TbGa3(BO3)4 (R32) by a search for surface states (r2SCAN) (remark: 4f levels left out) → calculated reach of empty surface states into the gap 0.67 eV, calculated reach of filled surface states into the gap 0.88 eV, calculated part of the gap that surface states fill 1.55 eV
Ga₂Ni₆Gd₃ (110) surface (Im3̄m) by RPBE → adsorption energy of O by RPBE -2.589 eV
PrKSe₂ (101̄7) surface (R3̄m) by r2SCAN+rVV10 → surface energy 0.53 J/m²
Ca4Ni3(CN)2C (C2/m) by DFT-LDA → bulk modulus 92 GPa
Sn₃Sr₅ (I4/mcm) by GGA-PBEsol → volume 36.5 Å³ per atom [measured: volume = 36.60 Å³/atom (diffraction)]
ZnBaAsF (P4/nmm) by a search for surface states (r2SCAN) → calculated reach of empty surface states into the gap 0.00 eV, calculated reach of filled surface states into the gap 0.10 eV, calculated part of the gap that surface states fill 0.10 eV
ZrTeSe (P3m1) by r2SCAN+rVV10 → energy of formation -1.31 eV per atom
Sn₄RhMg (001) surface (I4/mcm) by RPBE → adsorption energy of CO by RPBE -0.39 eV
CuCd2InS4 (I-42m) by HSE → volume 23.5 Å³ per atom
Sc₃Sb₂Te (P3̄m1) by r²SCAN → net moment 0.00 μB per atom
In₄GeSe₄ (Pa3̄), Ga interstitial (Gaᵢ) by r2SCAN, against HSE06's band edges → defect's deepest level, from the nearer band edge 0.72 eV
Fe₄V (110) surface (Fmmm) by r²SCAN → surface energy 2.72 J/m²
zinc-blende MgTe (110) surface by band alignment in G0W0 (on r2SCAN's bands) → ionisation energy by G0W0 at the most stable face 7.27 eV, electron affinity by G0W0 3.08 eV
Al₂Ca₃O₆ (I4/mmm) by a calculation of effective masses (r2SCAN on HSE06's structure, without spin-orbit coupling) → density-of-states mass of the electrons 0.73 mₑ, density-of-states mass of the holes 2.17 mₑ, mean hole mass 1.07 mₑ, electrons' least distance to the next band, among the states near their edge 0.99 eV, electron mass in the lightest direction 0.59 mₑ, electron mass in the heaviest direction 1.25 mₑ
AlTe (P6₃/mmc) by the study of doping limits (r2SCAN+rVV10, against HSE06's band edges) → p-type doping limit above the valence-band top -0.47 eV
In₈ZnBi₈Sr₇Ba₈O₄₈ (P1) by B3LYP → net moment 0.00 μB per atom